Experimentally, CdS (F-43m) has a highest zone-centre phonon of 246 cm⁻¹ (film, 4.1 nm, 100 K, in situ resonant Raman). r²SCAN+D3(BJ)-ATM gives wurtzite cadmium monosulfide (P63mc, #186) (+2% uniaxial strain along [0001], other dimensions held) (remark: without LO-TO splitting) a maximum zone-center phonon frequency (no LO-TO splitting) of 291 cm^-1. SevenNet-l3i5+D3(BJ) (machine-learned potential) gives Cu2TeF6 (P-31m) (remark: without LO-TO splitting) a maximum zone-center phonon frequency (no LO-TO splitting) of 336 cm^-1. PBEsol gives ordered Sn0.25Si0.75 (R-3m, #166) (+1.5% biaxial strain in the (0001) plane) (remark: without LO-TO splitting) a maximum zone-center phonon frequency (no LO-TO splitting) of 470 cm^-1. HSE12s gives Nb5Cr (Cmmm) (remark: without LO-TO splitting) a maximum zone-center phonon frequency (no LO-TO splitting) of 271 cm^-1. PET-MAD-S 1.6+D3(BJ) (machine-learned potential) predicts that ordered Cd0.75Zn0.25Te (R3m, #160) (remark: without LO-TO splitting) has a maximum zone-center phonon frequency (no LO-TO splitting) of 188 cm^-1. r²SCAN gives intermetallic Mn5Al (P4/mmm, #123) (remark: doubtful; without LO-TO splitting) a maximum zone-center phonon frequency (no LO-TO splitting) of 305 cm^-1. PET-OMat-S (machine-learned potential) predicts that intermetallic TiMo4Al3 (I4/mmm, #139) (on the lattice of TiCu4Al3) (remark: without LO-TO splitting) has a maximum zone-center phonon frequency (no LO-TO splitting) of 415 cm^-1. PBEsol gives AuCl2INaRb3 (Pm, #6) (remark: without LO-TO splitting) a maximum zone-center phonon frequency (no LO-TO splitting) of 148 cm^-1. PBEsol predicts that intermetallic Mo2RhCo (Pmmm, #47) (remark: without LO-TO splitting) has a maximum zone-center phonon frequency (no LO-TO splitting) of 243 cm^-1. PBEsol predicts that intermetallic Mg2Pt5Cu (I4/mmm, #139) (remark: without LO-TO splitting) has a maximum zone-center phonon frequency (no LO-TO splitting) of 308 cm^-1. Measurements on unstrained SiC (3-layer polytype, F-43m) find a highest zone-centre phonon of 795 cm⁻¹ (Raman). r²SCAN gives carborundum (P42/mnm, #136) (-3% uniaxial strain along [100]) (remark: without LO-TO splitting) a maximum zone-center phonon frequency (no LO-TO splitting) of 942 cm^-1. PET-OMAD-S (machine-learned potential) predicts that Br2Ca4NP (P2/m, #10) (remark: without LO-TO splitting) has a maximum zone-center phonon frequency (no LO-TO splitting) of 365 cm^-1. PBEsol gives intermetallic TaFeIrAl (F-43m, #216) (remark: without LO-TO splitting) a maximum zone-center phonon frequency (no LO-TO splitting) of 305 cm^-1. PBEsol predicts that InGaAl2Sb2As2 (Cm) (remark: without LO-TO splitting) has a maximum zone-center phonon frequency (no LO-TO splitting) of 333 cm^-1. PET-MAD-S 1.6 (machine-learned potential) gives KZrF5 (Immm) (remark: without LO-TO splitting) a maximum zone-center phonon frequency (no LO-TO splitting) of 597 cm^-1. HSE06 gives lanthanum aluminum oxide (La6Al2O) (Fm-3m, #225) (-0.75% uniaxial strain along [110]) (remark: without LO-TO splitting) a maximum zone-center phonon frequency (no LO-TO splitting) of 308 cm^-1.